Computed values

Hf3NbC4 (Pm-3m, cubic); PBE (remark: without LO-TO splitting); highest optical phonon frequency at Γ: 583 1/cm
monoclinic indium monoselenide; LDA; computed band gap Eg: 0.56 eV [measured: InSe (layered): band gap 1.29 eV (indirect)]
CoNi2Cu (C2/m, monoclinic), (001) plane strained biaxially by -2%; EAM (force field); strain energy: 7.560 meV/atom; mean biaxial stress (tension positive): -5.577 GPa
ScGa3C3 (P63/mmc); PBE; elastic modulus C33: 242.6 GPa; elastic modulus C44: 107.0 GPa
scheelite-type strontium tungstate, +3.6% axial strain along [001] at fixed cross-section; mBJ (remark: doubtful); conduction-band effective mass: 4.12 m_0
NiCu2 (I4/mmm, tetragonal); rev-vdW-DF2; atomic volume: 11.4 A^3/atom
Sn2GeSi (R3m, rhombohedral), uniaxial [0001] strain of -3%; LDA; unit cell dimension a: 4.255 Å; lattice constant c: 20.52 Å; theoretical density: 5.237 g/cm3; ⟨dNN⟩: 2.545 Å; shortest Ge–neighbor distance in the first coordination shell: 2.527 Å; longest Ge–neighbour distance in the first coordination sphere: 2.589 Å
PtHgIn (P3m1, trigonal), ordered, space group P3m1, 33% unlike pairs; PBEsol; E_f: -0.23 eV per atom
CdHgBr4, free-standing 2D crystal, lattice fixed to that of CdHgCl4; revPBE; computed minimum direct band gap: 2.249 eV
TiZrO4 (P4/nbm, tetragonal); PBE; atomic volume: 10.8 A^3/atom
ZrO2 (P42/nmc); LDA; computed minimum direct band gap: 4.071 eV [measured: ZrO2 (tetragonal, P42/nmc): smallest direct gap 5.87 eV (film, nanostructure, 5 nm layers in Al2O3 nanolaminate, Al2O3 absorption subtracted, optical transmission and reflection)]
weberite-type Y3TaO7 (C222_1, orthorhombic); PBE; conduction-band effective mass: 1.14 m_0
Ga3Al5N8 (Pm, monoclinic); HSE06; computed minimum direct band gap: 4.558 eV
MgCdZnTe3 (P3m1, trigonal), (0001) plane strained biaxially by +0.5%; PBE; lowest optical phonon frequency at Γ (imaginary shown as negative): 29.17 1/cm
rocksalt hafnium nitride (Fm-3m, cubic); PBE; electronic density of states near the Fermi level (within about 0.2 eV): 0.312 states/eV per atom; average Fermi velocity: 10.64 10⁵ m/s; Voigt–Reuss–Hill shear modulus: 156.1 GPa; polycrystalline Young's modulus (Hill): 392.0 GPa; elastic modulus C11: 577.3 GPa; elastic modulus C12: 112.7 GPa [measured: shear modulus 141 GPa (isotropic average), Young's modulus 411 GPa (rock salt), C11 679 GPa (rock salt), C12 119 GPa (295 K, neutron scattering)]
NaAlTe2 (I4/mcm), at 1 GPa; r2SCAN; unit cell dimension a: 8.160 Å; lattice constant c: 6.804 Å; theoretical density: 4.474 g/cm3; ⟨dNN⟩: 2.826 Å; average distance from the Al site to its 4 nearest neighbors: 2.634 Å [measured: NaAlTe2 (I4/mcm) at ambient pressure: a = 8.31 Å]
GaAl2Sb3 (P3m1, trigonal), uniaxial [0001] strain of +1.2%; PET-OMAD-S (machine-learned potential); lowest optical phonon frequency at Γ (imaginary shown as negative): 43.80 1/cm
GeInSbS4 (I-4m2, tetragonal); RPBE; atomic volume: 24.3 A^3/atom
Ga4AlAs5 (Cm, monoclinic), +2% axial strain along [010] at fixed cross-section; PBE (remark: doubtful: the gap is so narrow that the bands may be inverted); mh* (harmonic average over directions): 0.083 m_0
WMo7 (P2/m), +1.6% biaxial strain in the (100) plane, other dimensions held; PBE (remark: doubtful); strain energy: 13.82 meV/atom
CaCu2O2 (I4_1/amd, tetragonal), uniaxial [110] strain of -0.8%; PBE; strain energy: 0.367 meV/atom
Ta2AsP (Imm2), +2.25% uniaxial strain along [100]; PBE (remark: doubtful); electronic density of states near the Fermi level (within about 0.2 eV): 0.138 states/eV per atom
B2 AuZn (Pm-3m); PBEsol; isotropic Poisson ratio (VRH): 0.425
bcc niobium; PBE; electronic density of states near the Fermi level (within about 0.2 eV): 1.547 states/eV per atom; average Fermi velocity: 5.512 10⁵ m/s; energy relative to fcc: -321.0 meV/atom